{"formula": "GaAl2P2As", "sg": "No. 44", "xc": "PET-OMAD-S (machine-learned potential)", "incompressibility [GPa]": 76}
{"formula": "CdHgZn2Se4", "sg": "No. 160", "xc": "Stillinger-Weber (force field)", "Hill shear modulus [GPa]": 26.12, "Young's modulus (Voigt–Reuss–Hill average) [GPa]": 68.38, "elastic stiffness coefficient c11 [GPa]": 106.4, "elastic stiffness coefficient c12 [GPa]": 44.79, "elastic stiffness coefficient c13 [GPa]": 36.61, "elastic stiffness coefficient c33 [GPa]": 91.34}
{"formula": "B1 beryllium telluride", "xc": "DFT-LDA", "D(E) averaged from about 0.2 eV below to about 0.2 eV above EF [states/eV per atom]": 0.306, "average electron speed at the Fermi level [10⁵ m/s]": 6.670}
{"formula": "Na2SnZrSe2S2", "sg": "No. 10", "xc": "rSCAN", "remark": "doubtful: it includes the strain energy of another functional's geometry", "energy of mixing ΔE_mix (reference states: Na2SnZrSe4 and Na2SnZrS4, both in space group P2/m) [meV/atom]": 13.29}
{"formula": "Ta2NbRu3Ni3Cu3", "sg": "No. 2", "xc": "HSE", "computed bandgap [eV]": 0.0}
{"formula": "sodium peroxide", "sg": "No. 194", "case": "at 4.5 GPa", "measured": "NaO (P-62m) at ambient pressure: highest zone-centre phonon 793 cm⁻¹ (powder, Raman spectroscopy)", "xc": "AM05", "remark": "without LO-TO splitting", "ω_max(Γ) [cm⁻¹]": 813}
{"formula": "Pd7Au", "sg": "No. 225", "xc": "DFT-LDA", "D(E) averaged from about 0.2 eV below to about 0.2 eV above EF [states/eV per atom]": 1.671}
{"formula": "Ta3Tl", "sg": "P4/mmm", "case": "at 1.5 GPa", "xc": "DFT-LDA", "D(E) averaged from about 0.2 eV below to about 0.2 eV above EF [states/eV per atom]": 0.540, "average electron speed at the Fermi level [10⁵ m/s]": 3.642}
{"formula": "SrCaGa2", "sg": "No. 38", "xc": "MS2", "D(E) averaged from about 0.2 eV below to about 0.2 eV above EF [states/eV per atom]": 0.490, "average electron speed at the Fermi level [10⁵ m/s]": 5.077}
{"formula": "L11 PtPd", "xc": "rev-vdW-DF2", "formation energy [eV/atom]": 0.0}
{"formula": "In2SSe2", "sg": "Cc", "xc": "PET-OMAD-S+D3(BJ) (machine-learned potential)", "incompressibility [GPa]": 32}
{"formula": "Ti4IrCu3", "sg": "P4mm", "xc": "r²SCAN", "minimum optical phonon frequency ω_min at the Γ point (imaginary modes negative) [cm⁻¹]": 55.39}
{"formula": "NaLiBe2As2", "sg": "No. 164", "xc": "GGA-PBEsol", "remark": "without LO-TO splitting", "ω_max(Γ) [cm⁻¹]": 597}
{"formula": "Rb2NaRhI6", "sg": "No. 164", "xc": "r2SCAN+D3(BJ)", "ε∞ (isotropic average)": 3.973, "n_avg (long-wavelength limit, mean over directions)": 1.993}
{"formula": "Zr3TaC2N2", "sg": "No. 166", "case": "+3% biaxial strain in the (0001) plane", "xc": "GGA-PBEsol", "minimum optical phonon frequency ω_min at the Γ point (imaginary modes negative) [cm⁻¹]": 109.7}
{"formula": "Ba4In2AlGaO10", "sg": "No. 44", "xc": "rMS-RPBEl", "volume per atom [Å3/atom]": 16}
{"formula": "Zr2AgZn", "sg": "No. 123", "xc": "GGA-PBEsol", "remark": "without LO-TO splitting", "ω_max(Γ) [cm⁻¹]": 189}
{"formula": "Cs3SeO4F", "sg": "No. 215", "xc": "GGA-PBEsol", "Hill shear modulus [GPa]": 10.89, "Young's modulus (Voigt–Reuss–Hill average) [GPa]": 28.58, "elastic stiffness coefficient c11 [GPa]": 37.44, "elastic stiffness coefficient c12 [GPa]": 19.19, "elastic stiffness coefficient c44 [GPa]": 12.26}
{"formula": "Ga4AlAs2P3", "sg": "No. 44", "xc": "evGW0@r2SCAN", "computed bandgap [eV]": 2.1}
{"formula": "zinc-blende indium bismuthide", "measured": "InBi (P4/nmm): volume 29.88 Å³/atom (diffraction)", "xc": "GGA-PBEsol", "volume per atom [Å3/atom]": 38}
{"formula": "Sr2ScO3Cl", "sg": "P4/nmm", "case": "+3% uniaxial strain along [110], other dimensions held", "xc": "r²SCAN", "computed smallest direct gap [eV]": 4.663}
{"formula": "wurtzite cadmium selenide", "sg": "No. 186", "case": "+1% uniaxial strain along [1-100]", "measured": "unstrained CdSe (P63mc): a = 6.05 Å; unstrained CdSe (hexagonal, P63mc): density 5.68 g/cm³ (single crystal, 293 K)", "xc": "r²SCAN", "length of lattice vector a [Å]": 4.371, "lattice parameter c [Å]": 7.067, "crystallographic density Dx [g/cm^3]": 5.478, "mean NN distance [Å]": 2.659, "minimum first-shell distance around Cd [Å]": 2.659, "longest Cd bond length in the first coordination shell [Å]": 2.664}
{"formula": "In2Al5P3As4", "sg": "No. 160", "xc": "r²SCAN", "formation energy [eV/atom]": -0.6}
{"formula": "InGaAlN3", "sg": "No. 156", "case": "+2% uniaxial strain along [0001]", "xc": "PET-OMAD-S (machine-learned potential)", "volume per atom [Å3/atom]": 13}
{"formula": "Ba3Ti2SnO9", "sg": "P-3m1", "xc": "GGA-PBEsol", "elastic stiffness coefficient c33 [GPa]": 319.7, "elastic stiffness coefficient c44 [GPa]": 104.6, "Poisson's ratio (Voigt–Reuss–Hill average)": 0.239, "longitudinal wave velocity of the polycrystalline aggregate [km s⁻¹]": 6.912, "transverse elastic wave velocity in the polycrystal [km s⁻¹]": 4.050, "elastic Debye temperature θD [K]": 568.7}
{"formula": "YScO4", "sg": "Cm", "case": "+1% biaxial strain in the (010) plane", "xc": "MACE-MPA-0 (machine-learned potential)", "volume per atom [Å3/atom]": 12}
{"formula": "Mn2IrSn", "sg": "F-43m", "xc": "GGA-PBEsol", "remark": "not the ground state", "volume per atom [Å3/atom]": 15}
{"formula": "ZnCdSn3O8", "sg": "No. 8", "case": "+1.5% uniaxial strain along [010], other dimensions held", "xc": "GGA-PBEsol", "computed smallest direct gap [eV]": 1.175}
{"formula": "In3Al5P6As2", "sg": "No. 160", "xc": "r²SCAN", "computed smallest direct gap [eV]": 1.514}
{"formula": "Lu3ScN2O3", "sg": "No. 8", "xc": "r2SCAN+D3(BJ)-ATM", "remark": "doubtful: it includes the strain energy of another functional's geometry", "energy of mixing ΔE_mix (reference states: Lu4N2O3 and Sc4N2O3, both in space group C2/m) [meV/atom]": 4.748}
{"formula": "Zr2AgIn", "sg": "No. 123", "xc": "GGA-PBEsol", "elastic Debye temperature θD [K]": 289.0}
{"formula": "V3PtN", "sg": "No. 221", "xc": "BEEF-vdW", "D(E) averaged from about 0.2 eV below to about 0.2 eV above EF [states/eV per atom]": 0.980, "Hill shear modulus [GPa]": 120.4, "Young's modulus (Voigt–Reuss–Hill average) [GPa]": 309.9, "elastic stiffness coefficient c11 [GPa]": 423.1, "elastic stiffness coefficient c12 [GPa]": 151.8, "elastic stiffness coefficient c44 [GPa]": 111.2}